## GeSi4C (Imm2, No. 44), Si_Ge^{0} center, supercell size: 30 atoms, reference: pure elements
DFT-r2SCAN results
remark: doubtful: it includes the strain energy of another functional's geometry
formation energy E_f: -0.44 eV

## Cd2PI (P3m1), neutral Cd vacancy (4-fold site), 36-atom cell
DFT (LDA) results
remark: doubtful: the moment doesn't fit the electron count, so bands are partly filled on this k-mesh
total magnetization of the cell: 0.998 μB
maximum spin magnetic moment on a single atom: 0.349 μB

## γ-TaNO(001) surface, thickness t = 6.4 Å
DFT-r2SCAN results
remark: doubtful: it includes the strain energy of another functional's geometry
surface energy per unit area: 1.22 J/m^2

## Si2CGe (I-42d, No. 122)
DFT-PBEsol results
formation enthalpy: 0.12 eV atom⁻¹

## anatase-type zirconium(IV) oxide (I41/amd, No. 141), v_Zr^{0} center, 30-site supercell
HSE06@PBE results
computed largest spacing between adjacent energy levels near the Fermi level: 3.371 eV
computed energy of the lowest unoccupied state relative to the highest occupied state: 2.108 eV
total magnetization of the cell: 4 μB
maximum spin magnetic moment on a single atom: 0.386 μB
observed: undoped ZrO2 (phase not stated): band gap 5.6 eV (nominal reported gap)

## InGaAsBi(11-20) surface (R3m, No. 160), thickness t = 13.2 Å
DFT-PBE results
VBM depth below vacuum: 4.23 eV

## InGaN2 (Pmc21, No. 26)
DFT-PBE results
computed energy gap: 0.60 eV
observed: In0.5Ga0.5N (alloy, wurtzite, P63mc): band gap 1.75 eV (film, 295 K, optical absorption)

## disilver carbonate (Ag2CO3) (P21/m, No. 11), (001) surface, thickness t = 4.9 Å
DFT-PBEsol results
VBM depth below vacuum: 5.80 eV

## P-aurous bromide, 2D sheet, 2-layer stack
MS2 results
CBM depth below vacuum: 3.41 eV

## Ni3Fe, (111) slab, about 10 Å thick, with platinum in place of the outermost nickel
revPBE results
remark: doubtful
spin polarisation near the Fermi level: -54.48 %

## manganese disulphide (MnS2) (Pa-3, No. 205), (001) surface, thickness t = 5.5 Å
DFT (LDA) results
remark: doubtful
work function φ: 4.94 eV

## AlBNP (Pmm2, No. 25)
DFT-r2SCAN results
average DOS within approximately ±0.4 eV of the Fermi level: 0.157 states/eV per atom

## scandium orthoaluminate (ScAlO3) (C2/m, No. 12), (001) surface, thickness t = 17.3 Å
DFT-PBEsol results
VBM depth below vacuum: 6.48 eV

## NbW2Mo3 (Cmm2, No. 35)
DFT-PBE results
remark: without LO-TO splitting
highest optical phonon frequency at Γ: 248 1/cm

## Ni3Te2 (P21/m, No. 11)
DFT-r2SCAN results
average DOS within approximately ±0.2 eV of the Fermi level: 0.770 states/eV per atom

## bismuth tellurium iodide (BiTeI) (P3m1, No. 156)
PET-MAD-S 1.6+D3(BJ) (machine-learned potential) results
volume per atom: 37.9 Å³/atom

## HfTa2Ge6 (C222, No. 21)
DFT-PBEsol results
unit-cell parameter a: 4.982 Å
b lattice parameter: 8.596 Å
unit-cell edge length c: 6.826 Å

## zirconium titanate (ZrTiO4) (I41/a, No. 88), (001) surface, thickness t = 7.8 Å
DFT-PBE results
VBM depth below vacuum: 7.38 eV

## scandium orthotantalate (ScTaO4) (I-4m2, No. 119), (100) surface, thickness t = 7.8 Å
DFT-PBE results
VBM depth below vacuum: 7.08 eV

## gold (Au), (111) slab, about 9 Å thick, with indium in place of the outermost gold
revPBE results
work function φ: 3.98 eV

## TiAs (P63/mmc), (11-20) surface, 7.3 Å film
DFT-PBE results
work function φ: 4.38 eV

## HfPtSSe3 (Pm), sheet, 2 layers
PBE+D3(BJ) results
energy of cleavage: 0.52 J/m^2

## WMoTe4 (Pmn21, No. 31)
DFT (LDA) results
remark: doubtful: it includes the strain energy of another functional's geometry
formation enthalpy: -0.20 eV atom⁻¹

## fcc nickel(111) surface, thickness t = 6.1 Å
DFT-PBE results
remark: doubtful
magnetic moment: 0.65 μ_B/atom